Calculated properties

Task: estimate the MS0 result for HZnOF in Pnma, #62.
Answer: calculated max. energy gap near EF 3.244 eV and calculated HOMO-LUMO gap 3.244 eV
When HZnOF (Pna21) is measured, the optical gap is 3.6 eV (298 K, direct transition assumed in Tauc analysis, UV-Vis Tauc plot).

Task: estimate the r2SCAN+SOC result for a Sn substitutional on Se (Sn_Se) (site 1 of 3) in wurtz-stannite MgCu2SiSe4 (6.25% Sn doping).
Answer: calculated max. energy gap near EF 0.405 eV and calculated HOMO-LUMO gap 0.405 eV

Q: What does GW (G0W0@r2SCAN) give for ZnInAlO4 in Cmcm?
A: The calculated max. energy gap near EF is 3.594 eV and the calculated HOMO-LUMO gap is 3.594 eV.

Q: What does AM05 give for Cd2HgAsI3 in Pm, #6?
A: The calculated max. energy gap near EF is 0.951 eV and the calculated HOMO-LUMO gap is 0.951 eV.

Q: What does HSE06 give for a Fe substitutional on Nb (Fe_Nb) in monoclinic wolframite scandium niobate (substitution level 1/4)?
A: The calculated max. energy gap near EF is 2.738 eV, the calculated HOMO-LUMO gap is 2.738 eV, the total spin magnetic moment of the cell is 3 μ_B and the largest atomic spin magnetic moment is 2.559 μ_B.
As measured, ScNbO4 (P2/c) has an optical gap of 4.8 eV (from a fit with excitons, not a Tauc plot, at room temperature, by diffuse reflectance, on a powder).

Q: What does HSE06 give for Ti substituting for Zn in ZnTe in F-43m (1 in 16)?
A: The calculated max. energy gap near EF is 1.879 eV, the calculated HOMO-LUMO gap is 1.879 eV, the total spin magnetic moment of the cell is 2 μ_B and the largest atomic spin magnetic moment is 1.586 μ_B.
Measurements on undoped ZnTe (F-43m) find a band gap of 2.39 eV (2 K).

Task: estimate the DSH result for a Ba substitutional on Sr (Ba_Sr) in Na2SrO2 in P-3m1, #164 (substitution level 1/6).
Answer: calculated max. energy gap near EF 6.037 eV and calculated HOMO-LUMO gap 6.037 eV

Task: estimate the HSEsol result for a neutral S vacancy (site 1 of 2) in Ge4SSe3 in Pm (32-atom cell).
Answer: calculated max. energy gap near EF 0.842 eV and calculated HOMO-LUMO gap 0.842 eV
Experimentally, GeS0.25Se0.75 (alloy, Pnma) has a band gap of 1.27 eV (nanostructure, diffuse reflectance).